hexagonal thallium lutetium selenide (TlLuSe2) (space group P6_3/mmc, no. 194)
functional: vdW-DF-cx
volume: 27.0 Å³ per atom

Mn5Au3Ga (space group Amm2)
functional: PBE, unrelaxed
mean altermagnetic splitting in PBE: 0.020 eV
largest altermagnetic splitting in PBE: 0.29 eV
spin polarisation of a current along its best direction in PBE: 1 %
largest site moment in PBE: 3.64 μB

cubic potassium chromium rhenium oxide (K2CrReO6) (space group Fm-3m, no. 225)
functional: r2SCAN+U
energy of formation: -2.11 eV per atom

LiVFeSi (space group F-43m)
functional: DFT (PBE)
energy of formation: -0.43 eV per atom

Y2CoTiO6 (space group P21/c)
functional: r2SCAN+U
density: 5.55 g/cm³

La8Te3I8 (space group R-3m)
functional: DFT (r2SCAN)
energy of formation: -1.59 eV per atom

tetragonal lead fluoride (PbF2) (space group I4/mmm, no. 139)
functional: r2SCANh
volume: 14.6 Å³ per atom
expt.: PbF2 (Fm-3m): volume = 17.46 Å³/atom (diffraction)

YCuAl (space group Cmcm)
functional: DFT (r2SCAN)
shear modulus: 54 GPa
Young's modulus: 134 GPa

orthorhombic U-Ni-Os compound UNiOs(011) (space group Imma, no. 74)
functional: DFT (r2SCAN)
surface energy: 2.23 J/m²

tetragonal beryllium cobalt chloride (BeCoCl4) (space group I-4, no. 82)
functional: r2SCAN+U
density: 2.45 g/cm³
energy above competing phases: 25 meV/atom

tetragonal manganese iron sulfide (Mn5Fe2S8) (space group P-4, no. 81)
functional: r2SCAN+rVV10
splitting of the conduction edge between the spins: 0.82 eV

hexagonal V2SiS (space group P-6m2, no. 187)
functional: DFT (PBE)
net moment: 0.00 μB per atom